{"formula": "monoclinic ordered Hf0.5Zr0.5SeTe", "sg": "C2/m", "case": "-1.6% biaxial strain in the (100) plane", "xc": "HSE06+D3(BJ)", "volume [Å³ per atom]": 25.6}
{"formula": "K3AgBr3I", "sg": "Cm", "xc": "optB88-vdW", "volume [Å³ per atom]": 34.4}
{"formula": "tetragonal K2CdZrO4", "sg": "I-4", "xc": "vdW-DF3-opt2", "volume [Å³ per atom]": 18.3}
{"formula": "Al2PN", "sg": "P4/mmm", "xc": "LDA", "volume [Å³ per atom]": 12.1}
{"formula": "orthorhombic ordered W0.25Mo0.75C", "sg": "Pmm2", "xc": "PBEsol", "volume [Å³ per atom]": 10.2}
{"formula": "tetragonal KLiZnTe2", "sg": "I-4m2", "xc": "PBEsol", "volume [Å³ per atom]": 27.6}
{"formula": "rhombohedral Te2As2S", "sg": "R-3m", "case": "at 2 GPa", "xc": "rev-vdW-DF2", "volume [Å³ per atom]": 24.4}
{"formula": "stannite Cu2ZnSiTe4", "sg": "I-42m", "xc": "PBEsol", "volume [Å³ per atom]": 26.0}
{"formula": "rhombohedral KRhSe2", "sg": "R3m", "xc": "PBEsol", "volume [Å³ per atom]": 22.4}
{"formula": "rhombohedral KLaIn2Br6", "sg": "R3", "xc": "r²SCAN+rVV10", "volume [Å³ per atom]": 37.6}
{"formula": "tetragonal Mg2CuAlSe4", "sg": "I-42m", "case": "-3% biaxial strain in the (100) plane", "xc": "AM05", "volume [Å³ per atom]": 23.3}
{"formula": "rhombohedral ordered Cd0.5Hg0.25Zn0.25S", "sg": "R3m", "xc": "PBEsol", "volume [Å³ per atom]": 23.4}
{"formula": "In2PbBi2", "sg": "C2/m", "xc": "HSE06", "volume [Å³ per atom]": 30.0}
{"formula": "monoclinic Ag2ZnSiS4", "sg": "Pc", "case": "+3% biaxial strain in the (010) plane", "xc": "MACE-MPA-0 (machine-learned potential)", "volume [Å³ per atom]": 22.0}
{"formula": "orthorhombic NbAl5", "sg": "Amm2", "xc": "SOGGA11", "volume [Å³ per atom]": 16.7}
{"formula": "ZrTe2", "sg": "R-3m", "xc": "LDA", "volume [Å³ per atom]": 29.2}
{"formula": "tetragonal Cs2Sr2PBi", "sg": "P4mm", "xc": "LDA", "volume [Å³ per atom]": 40.6}
{"formula": "GeSiC2", "sg": "R3m", "case": "at 20 GPa", "xc": "r2SCAN", "volume [Å³ per atom]": 10.6}
{"formula": "tetragonal MoRh2Al", "sg": "P4/mmm", "xc": "r2SCAN", "volume [Å³ per atom]": 13.8}
{"formula": "tetragonal NbWRu6Si4", "sg": "I4/mmm", "case": "-0.5% uniaxial strain along [001]", "xc": "HISS", "volume [Å³ per atom]": 12.9}
{"formula": "RbO2F2", "sg": "C2/m", "xc": "PBEsol", "volume [Å³ per atom]": 20.4}
{"formula": "In3AlP2As2", "sg": "R3m", "xc": "PET-OMat-S (machine-learned potential)", "volume [Å³ per atom]": 26.5}
{"formula": "orthorhombic NiPSe", "sg": "Pmn21", "xc": "HSE06", "volume [Å³ per atom]": 15.6}
{"formula": "rhombohedral Cd2BiSbO6", "sg": "R-3", "xc": "PBEsol", "volume [Å³ per atom]": 14.2}
{"formula": "rock-salt MgS", "sg": "Fm-3m", "xc": "r²SCAN+D3(BJ)", "volume [Å³ per atom]": 17.3, "experimental value": "volume = 17.61 Å³/atom (diffraction)"}
{"formula": "orthorhombic Ag2AsS3", "sg": "Imm2", "case": "-3% biaxial strain in the (100) plane", "xc": "optB88-vdW", "volume [Å³ per atom]": 22.0}
{"formula": "corundum vanadium(III) oxide", "sg": "R-3c", "xc": "MACE-MPA-0 (machine-learned potential)", "remark": "doubtful: it relaxed to a cell whose proportions differ from the given one's by over 8%", "volume [Å³ per atom]": 10.7, "experimental value": "volume = 9.86 Å³/atom (diffraction)"}
{"formula": "rhombohedral ordered Si0.5Ge0.5", "sg": "R3", "case": "at 5 GPa", "xc": "GFN1-xTB (tight binding)", "volume [Å³ per atom]": 20.0}
{"formula": "LiCdAlTe3", "sg": "Cm", "xc": "r2SCAN", "volume [Å³ per atom]": 31.7}
{"formula": "LiHfSe2", "sg": "P-3m1", "xc": "SCAN+rVV10", "volume [Å³ per atom]": 19.3}
{"formula": "tetragonal YCuBC", "sg": "P4/nmm", "xc": "r2SCAN", "volume [Å³ per atom]": 12.6}
{"formula": "cubic cobalt distannide", "sg": "Fm-3m", "case": "-0.5% biaxial strain in the (001) plane", "xc": "optB88-vdW", "volume [Å³ per atom]": 20.8, "experimental value": "unstrained CoSn2 (I4/mcm): volume = 18.42 Å³/atom (diffraction)"}